compound; space group; system; theory; remark; result; lab value
monoclinic Cu₂HgSnSe₃Te; Cm; -0.5% biaxial strain in the (010) plane; DFT-LDA; -; cell volume per atom 25.2 Å^3/atom; -
Y2O3; R-3c; -; HSEsol; -; cell volume per atom 14.1 Å^3/atom; Y2O3 (Ia-3): volume 14.91 Å³/atom (diffraction)
10H-ZnS; -; -0.8% biaxial strain in the (0001) plane; Stillinger-Weber (force field); -; "E(ε) − E(0) 0.882 meV per atom; half-trace of the in-plane stress tensor (compression negative) -0.937 GPa"; -
orthorhombic In₆PSb₅; Pmm2; -; PET-OMat-S (machine-learned potential); -; formation energy per atom -0.12 eV/atom; -
orthorhombic Ba₂MgSb₂; Cmc2₁; on the lattice of Ba2MgBi2; AK13; -; calculated energy gap 1.77 eV; -
Ni5Pb; R32; -; PBEsol+SOC; -; net magnetization 0.06 μB per atom; -
orthorhombic Ti₄Co₃Cu; Pmmm; +4.5% shear strain between [100] and [010]; r²SCAN; doubtful; lowest Γ-point phonon frequency excluding acoustic modes (imaginary reported as negative) 58.01 cm⁻¹; -
monoclinic LaLuNSeF; C2/m; -; HSE; doubtful: it includes the strain energy of another functional's geometry; E_mix (ref. La₂NSeF and Lu₂NSeF, both C2/m) 55.43 meV per atom; -
beta-MgAgSb; -; +1.5% biaxial strain in the (100) plane; HSE; -; cell volume per atom 22.7 Å^3/atom; unstrained MgAgSb (I-4c2): volume 22.27 Å³/atom (diffraction)
Cr3N; P-6m2; -; DFT-LDA; -; calculated energy gap 0.00 eV; -
cubic BaSrMgMoO₆; F4̄3m; -; r²SCAN+D3(BJ); -; ε(0) 26.0; -
monoclinic Ba₃SrAg₄Te₆; Cm; -; r²SCAN; doubtful; electron effective mass m* 0.43 m₀; -
monoclinic Na₂TiCrS₄; P2/m; -; optB88-vdW; doubtful: it includes the strain energy of another functional's geometry; formation energy per atom -1.33 eV/atom; -
MgZn3Si4As8; P1; -; r²SCAN; -; "direction-averaged hole mass m_h (harmonic mean) 0.250 m₀; maximum phonon frequency at Γ (simulation cell) 411.6 cm⁻¹; E_mix (ref. MgSiAs₂ and ZnSiAs₂, both Pna21) 7.118 meV per atom"; -
monoclinic AgHg₂InSe₂S₂; Cm; -; GGA-PBEsol; -; "isotropic aggregate V_S 1.432 km/s; Debye temperature from elastic wave velocities 161.9 K"; -
orthorhombic BeCd₃Se₂Te₂; Cmm2; -; GGA-PBEsol; -; "isotropic aggregate V_S 1.822 km/s; Debye temperature from elastic wave velocities 201.2 K"; -
rhombohedral SrNiBr₆; R3̄m; -; vdW-DF2; -; density of states within about 0.2 eV of the Fermi energy 0.441 states/eV per atom; -
tetragonal Ga₃B₄P₇; I4̄m2; -; MACE-MPA-0 (machine-learned potential); -; cell volume per atom 14.9 Å^3/atom; -
monoclinic InSeS; P2₁/c; -; PET-OMat-S (machine-learned potential); -; bulk modulus K 25 GPa; -
monoclinic Na₂ZnSiSe₂S₂; C2; -; optPBE-vdW; -; electron effective mass m* 0.26 m₀; -
KPd2H; Fd-3m; -; PBEsol0; -; calculated direct band gap 2.100 eV; -
anatase-type ZrO2; I41/amd; +2.4% biaxial strain in the (110) plane; PET-OMat-S (machine-learned potential); -; "E(ε) − E(0) 8.821 meV per atom; half-trace of the in-plane stress tensor (compression negative) 4.014 GPa"; -
cubic NbTa₂Mo; Fm3̄m; -; GGA-PBEsol; -; "density of states within about 0.2 eV of the Fermi energy 1.071 states/eV per atom; mean magnitude of the group velocity on the Fermi surface 6.036 10⁵ m/s; unscreened plasma energy averaged over polarisation directions 8.560 eV; product of resistivity and electron mean free path, averaged over directions 4.826 10⁻¹⁶ Ω m²"; -
tetragonal Au₂ZnGeTe₄; I4̄; -; PET-OMAD-S (machine-learned potential); without LO-TO splitting; highest-frequency Γ mode without LO–TO splitting 202 cm⁻¹; -